DFT results

rutile chromium dioxide (P42/mnm); DFT (PBEsol); volume: 9.3 Å³ per atom; vs experiment: volume 9.50 Å³/atom (diffraction)
BiMn2O5 (Pbam); r²SCAN+D4; volume: 11.4 Å³ per atom; vs experiment: volume 11.59 Å³/atom (diffraction)